Simulation summary

- Li₃Ga₃N₄(1 1 1) surface (space group No. 121): DFT (r2SCAN) γ_surf 0.92 J m⁻²
- Li₃EuNb₂₀O₃₁N (space group No. 1): DFT (r2SCAN) ΔHf -2.46 eV atom⁻¹
- LiMn2FeO6 (space group C2/m): r²SCAN+U ρ 4.17 g/cc
- MgAs(0 0 1) surface (space group No. 61): DFT (r2SCAN) γ_surf 0.63 J m⁻²
- HfPdGe (space group No. 216): DFT (r2SCAN) shear modulus μ 60 GPa, E-modulus 159 GPa
- Sc₂Cu₂Ag(1 1 0) surface (space group No. 139): DFT (r2SCAN) γ_surf 1.30 J m⁻²
- ThWCoSi2 (space group Cccm): DFT (r2SCAN) (remark: the magnetic order is undecided) total magnetic moment per atom 0.18 μB/atom
- RbScO(CN₂) (space group No. 129): r²SCAN+rVV10 volume 17.8 Å³/atom
- GaAl₄N₅(11-20) surface (space group No. 160): r²SCAN+rVV10 γ_surf 2.61 J m⁻²
- CsTi₉B₁₂Sb₆ (space group No. 162): DFT (r2SCAN) total magnetic moment per atom 0.00 μB/atom
- Pb2ZnNi3O6 (space group P4/nmm): r²SCAN+U ρ 7.84 g/cc
- BiS2 (space group Cmc21): vdW-DF-cx volume 23.7 Å³/atom
- CoNi₄Sb₄Te (space group No. 63): DFT (r2SCAN) total magnetic moment per atom 0.00 μB/atom
- LaLuTeO₆ (space group No. 19): DFT (r2SCAN) volume 14.0 Å³/atom
- ScAl (space group No. 221): DFT-PBEsol volume 18.8 Å³/atom
- Ti₁₃W₂O₃₂ (space group No. 5): r²SCAN+rVV10 shear modulus μ 87 GPa, E-modulus 227 GPa
- PbLa₇GaAl₇O₂₄ (space group No. 1): HSEsol computed band gap with SOC 2.13 eV, formation energy with respect to competing phases 33 meV per atom
- 3R-zirconium dichloride (space group No. 160): HSE06+D3 volume 20.3 Å³/atom [experimental value: volume 21.33 Å³/atom (diffraction)]
- Bi₃Sb₂Te₂ (space group No. 12): r²SCAN+rVV10 shear modulus μ 13 GPa, E-modulus 34 GPa
- BYF (space group No. 12): r²SCAN+rVV10 total magnetic moment per atom 0.00 μB/atom
- Ba₂IrNbO₆ (space group No. 186): hybrid DFT (HSE06) volume 13.6 Å³/atom
- MoNiP₆(0 0 1) surface (space group No. 12): DFT (r2SCAN) (remark: perhaps lowered by a distortion) γ_surf 0.80 J m⁻²
- InAl₂BO₆(1 1 1) surface (space group No. 62): DFT (r2SCAN) (remark: may be polar) γ_surf 1.62 J m⁻²
- NaCuO (space group I4/mmm): DFT (r2SCAN) shear modulus μ 24 GPa, E-modulus 64 GPa